DFT results

compound; symmetry; system; functional; remark; result; experimental value
Ru4CoCu3Al8; Amm2; -; PET-OMat-S (machine-learned potential); -; "shear modulus (Hill average) 81.14 GPa; Young's modulus (Hill average) 207.5 GPa; Poisson's ratio (Hill average) 0.279; longitudinal speed of sound in a polycrystal 6.231 km/s; transverse speed of sound in a polycrystal 3.452 km/s; elastic Debye temperature 483.7 K"; -
tetragonal WFeCo6; #123; -; PBEsol; "not the ground state; doubtful"; "mean distance to the nearest neighbour 2.449 Å; lattice constant a 4.954 Å; mean distance from the Co site to its 12 nearest neighbours 2.475 Å"; -
trigonal TaW2S2Se4; #156; P = 2 GPa; rVV10; -; density of states within about 0.2 eV of the Fermi level 0.340 states/eV per atom; -
rhombohedral PbB2HfO6; #148; -; LDA; -; calculated smallest direct gap 4.194 eV; -
hexagonal CaSb; #194; ε_biax = +3% in the (0001) plane; LDA; -; calculated band gap 0.0 eV; -
thortveitite-type Y2Si2O7; -; -; HSE06; -; calculated band gap 6.6 eV; -
cubic LaCu5; #216; -; r2SCAN+SOC; -; volume 15 Å³ per atom; -
tetragonal Mn2Nb5; #139; at the lattice parameters of Ta2Nb5; PBEsol; -; net moment 0.6 μB per atom; -
hexagonal Mg2Al2O5; #194; -; HSE06; -; calculated band gap 5.4 eV; -
LuScH4F2; I4/mmm; on the lattice of LuAlH4F2; HSE06; -; "calculated smallest direct gap 3.351 eV; hole mass (harmonic mean over directions) 0.549 m_e"; -
DyCuOSe; P4/nmm; -1.5% biaxial strain in the (100) plane; MACE-MPA-0 (machine-learned potential); -; volume 16 Å³ per atom; -
rhombohedral Ni; #166; -; PBEsol; -; net moment 0.6 μB per atom; Ni (fcc, Fm-3m): saturation moment per atom 0.615 μB (0 K)
monoclinic C7H6As2; #4; at the lattice parameters of C7H6P2; MS0; -; mean electron mass 2.12 electron masses; -
tetragonal TaWN; #129; -; r2SCAN; -; volume 12 Å³ per atom; -
tetragonal K2CdCl2Br2; #139; -; HSE06; -; calculated band gap 4.1 eV; -
tetragonal RuTiTaO6; #102; -; PBEsol; -; net moment 0.1 μB per atom; -
rhombohedral Sc4PdNi3; #166; -; MACE-MPA-0 (machine-learned potential); -; energy of formation -0.6 eV per atom; -
cubic In2MnZnF6; #225; -; N12; doubtful; hole mass (harmonic mean over directions) 2.564 m_e; -
tetragonal Hf4MnCu; #123; -; PET-OMat-S (machine-learned potential); -; volume 18 Å³ per atom; -
rhombohedral Y4HfZr3O14; #166; -; WC; -; calculated band gap 2.9 eV; -
Na2LiAg3C6; R32; -; HSE06; doubtful: two programs disagree under PBEsol; "calculated smallest direct gap 3.647 eV; median energy of the optical transitions 7.564 eV"; -
hexagonal close-packed Ru; -; -; r2SCAN; -; "density of states within about 0.2 eV of the Fermi level 0.757 states/eV per atom; mean Fermi velocity 7.124 10⁵ m/s"; -
monoclinic C10H4Bi2S2; #14; ε_biax = +1% in the (001) plane; r2SCAN+D3(BJ); -; "density of states within about 0.4 eV of the Fermi level 0.091 states/eV per atom; energy relative to the unstrained cell 0.525 meV/atom; mean in-plane stress, positive in tension 0.644 GPa"; -
trigonal SiSb4Se7; #164; -; BEEF-vdW; -; bulk modulus 18 GPa; -
tetragonal CdIn2O4; #111; -; HSE06; -; bulk modulus 76 GPa; -
Cr6CoRh; P-4m2; -; r2SCAN; doubtful; net moment 0.4 μB per atom; -
monoclinic CaPdGe; #14; -; HSE06; -; energy of formation -0.9 eV per atom; -
Y3Cu2In3; P-62m; -; optPBE-vdW; -; density of states within about 0.2 eV of the Fermi level 0.610 states/eV per atom; -
cubic Ba2IrScO6; #225; -; PBEsol; -; "density 7.593 g/cm³; mean distance to the nearest neighbour 2.157 Å; lattice constant a 8.101 Å; mean distance from the Sc site to its 6 nearest neighbours 2.085 Å"; a = 8.139 Å (3 K, neutron powder diffraction)
orthorhombic Y7Ir2Te2; #44; ε_biax = +1% in the (010) plane; r2SCAN; -; volume 27 Å³ per atom; -
tetragonal Pb2TaO4; #139; -; HSE03; -; density of states within about 0.2 eV of the Fermi level 0.356 states/eV per atom; -
monoclinic C2H4As4; #9; -; TPSSh; -; calculated band gap 2.2 eV; -